Computed values

Within DFT-HSE06, a phosphorus substitutional on nitrogen (site 5 of 5) in orthorhombic Hf6Zr2CN7 [#47] (1 in every 14 substituted) is found to have a substitutional energy of 3.14 eV.
A 2D sheet of monoclinic GaAl2Te3 [#12] (layer number N = 1) was studied in r²SCAN+D3(BJ), where its ionization potential (IP) equals 5.17 eV.
cubic Ti6PdAu [#200] was studied in MS-PBEl, where its density of states N(E) averaged over approximately EF ± 0.4 eV equals 1.168 states/eV per atom.
Within optPBE-vdW, a neutral cobalt vacancy in tetragonal MnCoZn2 [#99] (32-atom simulation cell, with respect to the elemental phases) (remark: doubtful: it includes the strain energy of another functional's geometry) is found to have a ΔEf of 1.38 eV.
Within DFT-PBEsol, neutral interstitial oxygen in hexagonal SrPt2Zn3 [#191] (36-atom host supercell) is found to have a density of states N(E) averaged over approximately EF ± 0.4 eV of 0.330 states/eV per atom.
A (101) slab of tetragonal Mg4YPt5 [#123] (9.8 Å thin film) was studied in DFT-r2SCAN, where its surface formation energy equals 1.59 J/m^2.
orthorhombic WVO4 [#31] was studied in PBEsol+DMFT, where its calculated E_gap equals 0.00 eV.
rhombohedral Li2BaCd2Ge2 [#166] was studied in r²SCAN-L, where its density of states N(E) averaged over approximately EF ± 0.2 eV equals 0.233 states/eV per atom.
Within N12, the (110) surface of CdZnS2 [Pmc21] (6.8 Å film) (remark: doubtful: it includes the strain energy of another functional's geometry) is found to have a surface formation energy of 0.30 J/m^2.
Within DFT-PBEsol, a neutral manganese-on-strontium antisite (site 3 of 3) in trigonal Sr3Mn2FeO9 [#156] (45-atom host supercell) is found to have a density of states N(E) averaged over approximately EF ± 0.4 eV of 0.192 states/eV per atom, a spin polarization near the Fermi level of 47.22 %, a total magnetic moment per cell of 17 μB and a largest on-site spin moment of 3.227 μB.
A (10-10) slab of Zr6Ga2Al (film thickness ~13 Å, plane indexed on the ordered lattice, In replacing the outermost Ga atoms) was studied in DFT (LDA), where its E_vac − EF equals 4.18 eV.
A magnesium substitutional on copper in monoclinic Cu2GeSeTe2 [#8] (1 in every 12 substituted) was studied in DFT-r2SCAN, where its unit cell dimension a equals 7.124 angstrom, its b equals 12.46 angstrom, its lattice constant c equals 6.907 angstrom, its average nearest-neighbor distance at the 4-coordinate dopant site equals 2.727 angstrom and its change in average atomic volume equals 2.023 %.
Within DFT-PBEsol, a titanium substitutional on magnesium in orthorhombic Mg2PN3 [#36] (1 in every 12 substituted) is found to have a total magnetic moment per cell of 2 μB and a largest on-site spin moment of 1.171 μB.
Ge substituting for B (site 1 of 2) in YAB (YAl3B4O12) [R32] (1 in 8) was studied in mBJ (remark: doubtful), where its calculated largest gap near EF equals 3.000 eV. When undoped YAl3B4O12 (R32) is measured, the optical gap is 7.5 eV (ultraviolet transmission cutoff).
Neutral interstitial lithium in trigonal VSn4S5Se5 [#156] (45-atom host supercell) was studied in r²SCAN+D3(BJ), where its density of states N(E) averaged over approximately EF ± 0.4 eV equals 0.282 states/eV per atom and its spin polarization near the Fermi level equals 51.98 %.
A (001) slab of TiNiAl2 (film thickness ~12 Å, plane indexed on the ordered lattice, Cu replacing the outermost Al atoms) was studied in DFT-HSE06, where its E_vac − EF equals 4.37 eV.
Within HISS, a (100) slab of tetragonal Cs2YbCl4 [#139] (5.3 Å thin film) is found to have a calculated min. direct gap of 3.444 eV.
Within PET-OMat-S (machine-learned potential), tetragonal Mg2AuGaSe4 [#121] is found to have a lowest zone-center optical phonon frequency (negative if imaginary) of 13.63 cm^-1.
A neutral Ga vacancy in Hf3GaN [Cmcm] (30-atom cell, from the pure elements) was studied in DFT-HSE06 (remark: doubtful: it includes the strain energy of another functional's geometry), where its ΔEf equals 3.01 eV.
Within DFT-HSE06, a gallium substitutional on aluminum in rhombohedral CaAl2B2O7 [#155] (1 in every 8 substituted) is found to have a unit cell dimension a of 4.810 angstrom, a lattice constant c of 23.75 angstrom, an average nearest-neighbor distance at the 4-coordinate dopant site of 1.827 angstrom and a change in average atomic volume of 0.651 %.
Rb3As2 [C2/c] was studied in N12, where its density of states N(E) averaged over approximately EF ± 0.2 eV equals 1.067 states/eV per atom.
Within SCAN0, Se substituting for O (site 2 of 3) in SrTa4O11 [P6322] (1 in 22) is found to have a calculated largest gap near EF of 4.278 eV and a calculated ε(lowest unoccupied) − ε(highest occupied) of 4.278 eV.
monoclinic Ta2NbTe4 [#6] was studied in DFT-PBEsol, where its atomic volume equals 25.0 Å^3/atom.
monoclinic Hf4FeNiAs2 [#6] was studied in DFT-r2SCAN, where its calculated E_gap equals 0.00 eV.